* rhombohedral ScO (11-20) surface in #166, 4.9 Å film: r2SCAN calculated bandgap energy 0.00 eV
* orthorhombic MgHg2S3 (0 1 0) surface in #44, 12.3 Å film: HISS calculated bandgap energy 2.42 eV
* orthorhombic WSeTe in #59, atomically thin sheet, 1 layer: r2SCAN-L calculated bandgap energy 1.27 eV
* CaY2O2 in I4/mmm, (100) surface, 3.9 Å film: HSE06 calculated bandgap energy 0.00 eV
* monoclinic P4Se3S3 in #4: HSE06+D3 calculated bandgap energy 3.02 eV
* orthorhombic W3Ta3Al2 in #25: HSE06 calculated bandgap energy 0.00 eV
* W3RuIr2 in P4/mmm, (110) surface, 7.8 Å film: r2SCAN+SOC calculated bandgap energy 0.00 eV
* cubic Cs2RbAsF6 in #225: HISS+SOC calculated bandgap energy 6.37 eV
* trigonal SrAu2AgZn2 (10-10) surface in #164, 11.6 Å film: r2SCAN calculated bandgap energy 0.00 eV
* Ca2MgHg3O6 in C2/m: r2SCAN calculated bandgap energy 2.68 eV
* hexagonal CaPtSn (10-10) surface in #189, 19.1 Å film: HSE12s calculated bandgap energy 0.00 eV
* monoclinic Ti3Te2Se in #12: rev-vdW-DF2 (remark: doubtful: it relaxed to a cell whose proportions differ from the given one's by over 8%) calculated bandgap energy 0.00 eV
* trigonal LaCu2InO4 (11-20) surface in #164, 9.0 Å film: HSE12s+SOC calculated bandgap energy 1.95 eV
* ZrAg4, (001) film, about 14 Å thick ({110} on the underlying cubic axes), with Au for the outermost Ag: HSE12+SOC calculated bandgap energy 0.00 eV
* orthorhombic Ta5Nb3N8 in #38: r2SCAN+D3(BJ)+SOC calculated bandgap energy 0.00 eV
* Sb2SSe2 in R3m, sheet, 1 layer: HSE03 calculated bandgap energy 1.00 eV [experiment: Sb2SSe2 (alloy, Pnma): band gap = 1.25 eV (nanostructure, optical absorption)]
* tetragonal FePt5Zn4 (1 1 0) surface in #123, 6.0 Å film: HISS calculated bandgap energy 0.00 eV
* AsTe2, (0001) thin film, about 11 Å thick: HSE06 calculated bandgap energy 0.00 eV
* monoclinic Ru2Co2NiSi10 (1 0 0) surface in #12, 9.1 Å film: HSE06 calculated bandgap energy 0.00 eV
* Sr6RhSb2, (10-10) thin film, about 8 Å thick (on the ordered crystal's own axes), with Na for the outermost Sr: HSE06 calculated bandgap energy 0.00 eV
* trigonal CoAg3Cu2 (11-20) surface in #156, 8.2 Å film: HSE06 calculated bandgap energy 0.00 eV
* tetragonal V5Ru2Fe (1 0 0) surface in #139, 4.1 Å film: HSE06 calculated bandgap energy 0.00 eV
* orthorhombic Ti4Al3 in #65: vdW-DF2 calculated bandgap energy 0.00 eV
* orthorhombic ScNiSi3 in #65: vdW-DF-cx calculated bandgap energy 0.00 eV
* orthorhombic HfNb2B4 (1 0 0) surface in #71, 7.9 Å film: HSE06 calculated bandgap energy 0.00 eV
* tetragonal SrCa3Zn2 (1 0 1) surface in #123, 14.3 Å film: r2SCAN+D3(BJ)-ATM calculated bandgap energy 0.00 eV
* rhombohedral Cs3Rb2CuSb2 in #166: mBEEF calculated bandgap energy 1.58 eV
* rhombohedral Ni3Cu (11-20) surface in #166, 4.9 Å film: BEEF-vdW calculated bandgap energy 0.00 eV
* tetragonal Mg2La3In (1 1 0) surface in #123, 13.8 Å film: r2SCAN calculated bandgap energy 0.00 eV
* monoclinic La2PtSi2 (0 1 0) surface in #12, 4.3 Å film: HSE06 calculated bandgap energy 0.00 eV
* orthorhombic Ni5Al (0 0 1) surface in #59, 9.9 Å film: HSEsol calculated bandgap energy 0.00 eV
* monoclinic BeCdHgTe3 (0 1 0) surface in #8, 8.7 Å film: HSE06 calculated bandgap energy 2.15 eV